crystal & symmetry & functional & result & measured \\
\hline
Sm4GaSbS9 & Aea2 & HSE06+D3 & V/N 21.7 A^3/atom & volume = 22.52 Å³/atom (293 K, diffraction) \\
Th3P4-type La3Se4 & - & HSE06 & a 9.061 Å & a = 9.048 Å (diffraction) \\
rutile titanium dioxide & - & SCAN & V/N 10.3 A^3/atom & volume = 10.38 Å³/atom (diffraction) \\
B19 TiPt & - & rev-vdW-DF2 & m_spin(Ti) 0.00 μ_B & - \\